Formula  Symmetry  System  Method  Calculated bandgap [eV]  measured
AlNO4  P3221  -  HSE06@PBE  7.47  -
wurtzite GaP  -  -  r2SCAN+D4  1.76  GaP (P63mc): band gap 2.19 eV (nanostructure, film, 10 K, photoluminescence excitation)
GaYSrO4  I4mm  at 16 GPa  WC  3.65  -
V3AlC2  P63/mmc  -  r2SCAN  0.00  -
GaTlSeTe  R3m  -  LDA  0.00  -
AgLaO2  P-6m2  -4.5% biaxial strain in the (0001) plane  PBEsol+D3  0.00  -
AgSrSeH  P4/nmm  on the lattice of SrAgSeF  PBEsol+D3(BJ)  1.19  -
Zr2Br3Cl5  P1  -  HSE06  4.22  -